compound, space group, system, experimental value, method, remark, volume [Å³/atom]
Cu2Ga3Zn3, "R32, #155", -, -, PBEsol, -, 14
CoSiTa, "R-3m, #166", -, -, PBEsol, -, 15
B2 AlIr, -, -, -, MS2, -, 13
CS2, "P42/mnm, #136", -, -, r2SCAN+D3(BJ), -, 27
Al5Co6Nb, "Cmmm, #65", -, -, r²SCAN, doubtful, 12
MgGeP2, I-42d, -, -, WC, -, 22
Ag3P11, Cm, at 4.5 GPa, Ag3P11 (Cm) at ambient pressure: volume 20.31 Å³/atom (diffraction), PET-OMAD-S (machine-learned potential), -, 19
AlNi, "C2/m, #12", +1.5% equibiaxial strain in (001), unstrained AlNi (Pm-3m): volume 11.96 Å³/atom (diffraction), r²SCAN, -, 13